Calculated properties

With GGA-PBEsol, we obtain for Na2LiNiH6 (Fm-3m) an electronic density of states near the Fermi level (within about 0.2 eV) of 0.250 states/eV per atom.
Calculations on La4PTe3 (Cmmm) with PET-MAD-S 1.6 (machine-learned potential) yield a volume per atom of 32 Å^3/atom.
As measured, TiO2 (P42/mnm) at ambient pressure has a volume of 10.39 Å³/atom (300 K, diffraction). With GGA-PBEsol, we obtain for TiO2 (titanium dioxide) (No. 194) (at 8 GPa) a volume per atom of 23 Å^3/atom.
Calculations on Mn2CoNi9 (No. 123) with GGA-PBEsol yield a volume per atom of 11 Å^3/atom.
With rVV10, we obtain for C20H14N4 (No. 2) (at 1.5 GPa) (remark: doubtful) an electron band mass of 1.70 m_0.
With GGA-PBEsol, we obtain for NaSr2Fe2N3 (No. 15) (-3% uniaxial strain along [100]) a calculated Eg of 0.2 eV.
With PET-OMat-S (machine-learned potential), we obtain for Re3Si2Te6 (No. 163) a bulk modulus B of 80 GPa.
With GGA-PBEsol, we obtain for Co2Pt2Cu3 (No. 12) (+0.75% biaxial strain in the (001) plane) a lattice parameter a of 11.00 angstrom, a b-axis lattice constant of 2.674 angstrom, a c of 6.367 angstrom, a density ρ of 13.30 g/cm3, an average nearest-neighbor distance of 2.506 angstrom and a min. Cu–1NN distance of 2.476 angstrom.
Calculations on Sc2Sb2Se3Te3 (No. 6) (at 4 GPa) with r2SCAN+D3(BJ) yield a calculated lowest direct band-gap energy E_dir of 0.429 eV.
With r²SCAN, we obtain for Ba3Cr2O8 (barium chromate(V)) (No. 166) (+1.5% biaxial strain in the (10-10) plane) (remark: doubtful: the cells may differ in a second way, such as a distortion that only some of them made, so their differences needn't come from the stated change) a largest local spin magnetic moment μ_spin of 0.752 μ_B and an E_strain of -3.113 meV/atom.
With PET-OMAD-S (machine-learned potential), we obtain for V6C3B (No. 146) (remark: without LO-TO splitting) a highest-frequency Γ mode without LO–TO splitting of 741 cm⁻¹.
With r²SCAN, we obtain for Mg2CuAlSe4 (No. 121) a volume per atom of 24 Å^3/atom.